With r2SCAN, we obtain for Heusler AlHfNi2 a bulk modulus of 174 GPa.
With r2SCAN, we obtain for In5Hf3 (Cmmm, #65) a bulk modulus of 95 GPa.
Calculations on La5Te4I (I4/m) with r2SCAN+rVV10 yield a bulk modulus of 57 GPa.
With r2SCAN+rVV10, we obtain for TlNa3Rb (Cmmm, #65) a bulk modulus of 8 GPa.
With r2SCAN, we obtain for TaHf2N4 (Fd-3m, #227) a bulk modulus of 249 GPa.
Calculations on K2Mn3F8 (C2/m) with r2SCAN+U yield a bulk modulus of 42 GPa.
Calculations on W11MoO36 (P1) with r2SCAN+rVV10 yield a bulk modulus of 51 GPa.
Calculations on AlCu2Sm (P6_3/mmc, #194) with r2SCAN yield a bulk modulus of 81 GPa.
With r2SCAN, we obtain for Li2PdGa (F-43m) a bulk modulus of 75 GPa.
With r2SCAN, we obtain for Cu3AuGa (Pnma) a bulk modulus of 147 GPa.
With r2SCAN+rVV10, we obtain for Ga2LiKCs4F12 (R-3m, #166) a bulk modulus of 40 GPa.
With r2SCAN, we obtain for FeTa3S6 (P6322) a bulk modulus of 88 GPa.
With r2SCAN, we obtain for Mo3RbTe3 (P6_3/m, #176) a bulk modulus of 29 GPa.
With r2SCAN, we obtain for BaCaC2O6 (P321, #150) a bulk modulus of 66 GPa. Experiment gives it a bulk modulus of 60 GPa (alstonite, earlier experiment).
With r2SCAN+rVV10, we obtain for MgBa2Te3 (Pnma, #62) a bulk modulus of 33 GPa.
With r2SCAN+rVV10, we obtain for Ag2SrGeS4 (I222, #23) a bulk modulus of 53 GPa.
Calculations on V12CuGe3 (Pmmm) with r2SCAN yield a bulk modulus of 158 GPa.
Calculations on Zr5GeSb3 (P6_3/mcm, #193) with r2SCAN yield a bulk modulus of 121 GPa.
Calculations on Sm2O3 (Immm) with r2SCAN+rVV10 yield a bulk modulus of 123 GPa. In experiments on Sm2O3 (C2/m), the bulk modulus is 153 GPa (powder, pressure-volume equation of state).
With r2SCAN, we obtain for MgZrN2 (P63/mmc) a bulk modulus of 186 GPa.
Calculations on NbV15Si8O56 (R3) with r2SCAN yield a bulk modulus of 66 GPa.
With r2SCAN+U+rVV10, we obtain for CuC4H4O4·H2O (Pmn2_1, #31) a bulk modulus of 22 GPa.
Calculations on Fe4K2O7 (P-31m, #162) with r2SCAN+U yield a bulk modulus of 126 GPa.
With r2SCAN+rVV10, we obtain for Y3H2 (P-3m1) a bulk modulus of 52 GPa.
With r2SCAN, we obtain for Fe11Pt5 (P4/mmm) a bulk modulus of 198 GPa.
Calculations on Co2ZnSi (Fm-3m) with PBEsol yield a bulk modulus of 227 GPa.
With r2SCAN+rVV10, we obtain for CuNb (Pmmn, #59) a bulk modulus of 177 GPa.
Calculations on MgAg2GeSe4 (I-4, #82) with r2SCAN+rVV10 yield a bulk modulus of 53 GPa.